{"formula": "SiGe", "sg": "R-3m", "xc": "PET-OMAD-S (machine-learned potential)", "polycrystalline shear modulus in the Voigt-Reuss-Hill approximation [GPa]": 44.63, "Young's modulus (Voigt–Reuss–Hill average) [GPa]": 112.0, "elastic stiffness constant C11 [GPa]": 143.7, "elastic stiffness constant C12 [GPa]": 46.82, "elastic stiffness constant C13 [GPa]": 38.72, "elastic stiffness constant C33 [GPa]": 150.3}
{"formula": "Ga3PAsSb", "sg": "P3m1", "case": "+1.5% biaxial strain in the (0001) plane", "xc": "DFT (PBE)", "DOS near EF (about ±0.2 eV) [states/eV per atom]": 0.033}
{"formula": "4H-zinc(II) sulfide", "xc": "DFT-LDA", "remark": "doubtful: it includes the strain energy of another functional's geometry", "energy per atom referenced to form 1 in space group R3m [meV atom⁻¹]": -0.11}
{"formula": "rock-salt lithium hydride", "xc": "HSE06@PBE", "computed energy gap [eV]": 3.98}
{"formula": "β-tin Ge", "sg": "I41/amd", "xc": "PET-OMAD-S (machine-learned potential)", "polycrystalline shear modulus in the Voigt-Reuss-Hill approximation [GPa]": 35.84, "Young's modulus (Voigt–Reuss–Hill average) [GPa]": 93.14, "relative energy E_rel (reference: P63/mmc structure) [meV atom⁻¹]": 156.2, "lab value": "Ge (Fd-3m): shear modulus 55 GPa (polycrystal, 298 K); Ge (diamond, Fd-3m): Young's modulus 137.1 GPa (single crystal, in the (111) plane)"}
{"formula": "carbon", "sg": "R-3m", "case": "-2% biaxial strain in the (0001) plane", "xc": "DFT-LDA", "remark": "without LO-TO splitting", "top zone-centre optical mode [cm-1]": 1734, "lab value": "unstrained C (diamond, Fd-3m): highest zone-centre phonon 1331 cm⁻¹ (Raman)"}
{"formula": "Li4In3GaSe8", "sg": "R3m", "xc": "PW91", "remark": "doubtful: the gap is so narrow that the bands may be crossed or inverted", "computed min. direct gap [eV]": 0.078}
{"formula": "CsCl-type cesium iodide", "sg": "Pm-3m", "xc": "r2SCAN meta-GGA", "cell volume per atom [Å³/atom]": 49.1, "lab value": "volume 47.62 Å³/atom (diffraction)"}
{"formula": "wurtzite AlN", "sg": "P63mc", "case": "+1.6% uniaxial strain along [0001]", "xc": "PBEsol+D3", "conduction-band effective mass [mₑ]": 0.35}
{"formula": "Na2TaNbO6", "sg": "R3", "case": "at 4 GPa", "xc": "MACE-MPA-0 (machine-learned potential)", "cell volume per atom [Å³/atom]": 12.0}
{"formula": "c-zirconium oxide", "case": "at 16 GPa", "xc": "DFT (PBEsol)", "remark": "without LO-TO splitting", "top zone-centre optical mode [cm-1]": 620, "lab value": "ZrO2 (monoclinic, P21/c) at ambient pressure: highest zone-centre phonon 753 cm⁻¹ (powder, Raman spectroscopy)"}
{"formula": "Sc2Ge3Te6", "sg": "R3m", "case": "+1% biaxial strain in the (0001) plane", "xc": "rev-vdW-DF2", "lattice parameter a [Å]": 4.128, "c-axis length [Å]": 64.24, "density ρ [g/cc]": 5.640, "mean distance to the closest neighbouring atom [Å]": 2.847, "distance from germanium to the closest atom in its first coordination shell [Å]": 2.793, "d_max from Ge to its first coordination shell [Å]": 2.813}